Computed values

According to r²SCAN+D3(BJ), W3ZrS7Te (space group P3m1) (at 4 GPa) has an a-axis length of 3.264 Å, a cell parameter along the c axis of 24.05 Å, a crystal density of 7.446 g/cm^3, an average distance from each atom to its closest neighbor of 2.459 Å, a shortest Zr–neighbor distance in the first coordination shell of 2.494 Å and a longest Zr–neighbour distance in the first coordination sphere of 2.499 Å.

Experimentally, RhN2 (Pnnm) has a = 3.982, b = 4.858, c = 2.834 Å (on the paper's own axes). According to DFT (r2SCAN), marcasite-type RhN2 (-0.8% axial strain in the [010] direction) has an a-axis length of 4.020 Å, a b lattice parameter of 4.829 Å, a cell parameter along the c axis of 2.827 Å, a crystal density of 7.923 g/cm^3, an average distance from each atom to its closest neighbor of 1.555 Å and a shortest N–neighbor distance in the first coordination shell of 1.303 Å.

Experiment gives C16H15 (P-1) a = 8.157, b = 8.816, c = 9.173 Å (single crystal, 100 K, single-crystal X-ray diffraction, on the paper's own axes). At the r²SCAN+D3(BJ) level, C16H15 (space group P-1) shows an a-axis length of 8.159 Å, a b lattice parameter of 8.470 Å, a cell parameter along the c axis of 8.948 Å, a crystal density of 1.285 g/cm^3, an average distance from each atom to its closest neighbor of 1.159 Å and a shortest C–neighbor distance in the first coordination shell of 1.084 Å.

According to HSE06+D3, CClN (space group I4mm) (at 2 GPa) has an a-axis length of 4.668 Å, a cell parameter along the c axis of 5.524 Å, a crystal density of 1.696 g/cm^3, an average distance from each atom to its closest neighbor of 1.303 Å and an average first-shell bond length around the Cl site of 1.598 Å.

According to r²SCAN+D3(BJ), NbWS4 (space group P2/m) has an a-axis length of 5.677 Å, a b lattice parameter of 3.276 Å, a cell parameter along the c axis of 6.364 Å, a crystal density of 5.970 g/cm^3, an average distance from each atom to its closest neighbor of 2.430 Å and a ∠(a, c) of the conventional cell of 107.8 °.

Measurements on Bi2S3 (Pnma) find a = 11.322 Å (powder X-ray diffraction, on the paper's own axes) and a density of 6.81 g/cm³ (bismuthinite, mineral, from specific gravity). At the r²SCAN+D3(BJ) level, orthorhombic Bi2S3 shows an a-axis length of 11.35 Å, a b lattice parameter of 3.981 Å, a cell parameter along the c axis of 11.07 Å, a crystal density of 6.824 g/cm^3, an average distance from each atom to its closest neighbor of 2.654 Å and a shortest Bi–neighbor distance in the first coordination shell of 2.607 Å.

Experiment gives LaCuOSe (P4/nmm) a = 4.066, c = 8.812 Å. According to DFT (r2SCAN), LaCuOSe (space group P4/nmm) has an a-axis length of 4.057 Å, a cell parameter along the c axis of 8.817 Å, a crystal density of 6.806 g/cm^3 and an average distance from each atom to its closest neighbor of 2.441 Å.

At the DFT (r2SCAN) level, In3Ga4AlN8 (space group Pm) shows an a-axis length of 5.387 Å, a b lattice parameter of 3.300 Å, a cell parameter along the c axis of 11.52 Å, a crystal density of 6.182 g/cm^3, an average distance from each atom to its closest neighbor of 1.966 Å and a ∠(a, c) of the conventional cell of 90.17 °.

According to DFT (r2SCAN), SrMnSb2 (space group P4/nmm) (+0.75% biaxial strain in the (001) plane) has an a-axis length of 4.439 Å, a cell parameter along the c axis of 11.64 Å, a crystal density of 5.591 g/cm^3, an average distance from each atom to its closest neighbor of 3.028 Å, a shortest Sr–neighbor distance in the first coordination shell of 3.442 Å and a longest Sr–neighbour distance in the first coordination sphere of 3.885 Å.

According to DFT (r2SCAN), Ca3Ag4In2 (space group C2/m) has an a-axis length of 11.29 Å, a b lattice parameter of 4.771 Å, a cell parameter along the c axis of 9.089 Å, a crystal density of 5.854 g/cm^3, an average distance from each atom to its closest neighbor of 2.922 Å and a ∠(a, c) of the conventional cell of 115.2 °.

At the DFT (r2SCAN) level, BePb3S4 (space group R-3m) shows an a-axis length of 3.946 Å, a cell parameter along the c axis of 40.51 Å, a crystal density of 6.921 g/cm^3 and an average distance from each atom to its closest neighbor of 2.790 Å.

At the DFT (r2SCAN) level, FeCo15Ni4 (space group P4/mmm) (at 2.5 GPa) shows an a-axis length of 3.491 Å, a cell parameter along the c axis of 17.46 Å, a crystal density of 9.168 g/cm^3, an average distance from each atom to its closest neighbor of 2.455 Å, a shortest Fe–neighbor distance in the first coordination shell of 2.468 Å and a longest Fe–neighbour distance in the first coordination sphere of 2.506 Å.

According to DFT-PBEsol, Pd8Mn (space group I4/mmm) (non-spin-polarized) has an a-axis length of 8.164 Å, a cell parameter along the c axis of 3.813 Å, a crystal density of 11.84 g/cm^3 and an average distance from each atom to its closest neighbor of 2.663 Å.

According to DFT-PBEsol, Ba2IrZnO6 (space group Fm-3m) has an a-axis length of 8.055 Å, a crystal density of 7.986 g/cm^3 and an average distance from each atom to its closest neighbor of 2.139 Å.

According to DFT (r2SCAN), Au9InSn2 (space group P-6m2) (-3% isotropic strain within the (0001) plane) has an a-axis length of 3.484 Å, a cell parameter along the c axis of 23.24 Å, a crystal density of 14.44 g/cm^3, an average distance from each atom to its closest neighbor of 2.786 Å, a shortest Sn–neighbor distance in the first coordination shell of 2.811 Å and a longest Sn–neighbour distance in the first coordination sphere of 2.815 Å.

According to DFT (r2SCAN), Rh2Pd2SbAs (space group P4mm) has an a-axis length of 3.946 Å, a cell parameter along the c axis of 6.390 Å, a crystal density of 10.27 g/cm^3 and an average distance from each atom to its closest neighbor of 2.475 Å.